First-principles data

formula	symmetry	system	method	remark	result	lab value
BeAsP	Pna21	-	hybrid DFT (HSE06)	-	conduction-band effective mass 0.42 m₀	-
gold silicide Au2Si	Fm-3m	-	hybrid DFT (HSE06)	-	mean atomic volume 18 Å^3/atom	-
TlCuO	P21/m	-	WC	doubtful: it includes the strain energy of another functional's geometry	formation energy from the elements -0.4 eV atom⁻¹	-
FeZn6	Fm-3m	spins ferromagnetic	DFT (LDA)	doubtful	spin polarization ratio near the Fermi energy 10.80 %	-
Kr	Fm-3m	-	G0W0+BSE	-	imaginary refractive index (193 nm) 0.000	-
NbTiMoS6	P3m1	-	rev-vdW-DF2	-	mean density of states in a window of roughly ±0.2 eV centred on EF 0.472 states/eV per atom	-
CrNi6Pb	P4/mmm	-	MACE-MPA-0 (machine-learned potential)	without LO-TO splitting	highest-frequency Γ mode without LO–TO splitting 240 1/cm	-
In2AlN2P	P3m1	-	PET-OMAD-S (machine-learned potential)	without LO-TO splitting	highest-frequency Γ mode without LO–TO splitting 718 1/cm	-
magnesium mercury tin antimonide MgHgSn2Sb4	I-4	-	r2SCAN+rVV10	-	mean atomic volume 34 Å^3/atom	-
indium niobium hydride InNbH5	Imma	-	PBEsol+DMFT	-	largest paramagnetic-state d-shell local moment at long times 0.542 Bohr magnetons; largest equal-time local magnetic moment of any d shell 1.793 Bohr magnetons; m*/m_band 1.631	-
intermetallic IrCoNi2Al4	Cm	-	PET-OMat-S (machine-learned potential)	-	mean atomic volume 12 Å^3/atom	-
tin copper oxide SnCu3O4	Pmm2	-	DFT (r2SCAN)	-	theoretical energy gap 0.0 eV	-
W2MoRh	R-3m	on the lattice of W2MoCo	DFT (PBEsol)	-	mean density of states in a window of roughly ±0.2 eV centred on EF 1.072 states/eV per atom; mean magnitude of the group velocity on the Fermi surface 3.906 10⁵ m/s	-
SiO2	I41/amd	initial space group I41/amd	DFT (PBEsol)	-	mean atomic volume 20 Å^3/atom	SiO2 (P3221): volume 12.57 Å³/atom (diffraction)
Sb2O3	P63mc	-	DFT (PBEsol)	-	conduction-band effective mass 0.40 m₀	-
PbTiAs2O8	C2/m	-	MACE-MPA-0 (machine-learned potential)	-	formation energy from the elements -1.9 eV atom⁻¹	-